Simulation summary

compound; space group; system; measured; theory; volume [Å³ per atom]
trigonal GaInSb2; P3m1; at 0.5 GPa; -; DFT (LDA); 30.7
wurtzite GaP; P63mc; -; GaP (F-43m): volume = 20.24 Å³/atom (diffraction); PBE+SOC; 21.2